rhombohedral lutetium nickel iron oxide LuNiFeO4 (No. 160) (-1% biaxial strain in the (0001) plane) was studied in PET-OMat-S (machine-learned potential), where its volume per atom equals 12.2 A^3/atom.

Within rev-vdW-DF2, AlB2-type ScB2 is found to have a bulk modulus B_0 of 192 GPa. When it is measured, the bulk modulus is 196 GPa (powder, high-pressure X-ray diffraction).

hexagonal silver chloride AgCl (No. 186) was studied in PET-MAD-S 1.6+D3(BJ) (machine-learned potential), where its volume per atom equals 26.3 A^3/atom. When AgCl (Fm-3m) is measured, the volume is 21.33 Å³/atom (diffraction).

Within PET-OMat-S (machine-learned potential), monoclinic zirconium titanium nitride Zr5TiN6 (No. 12) is found to have a bulk modulus B_0 of 237 GPa.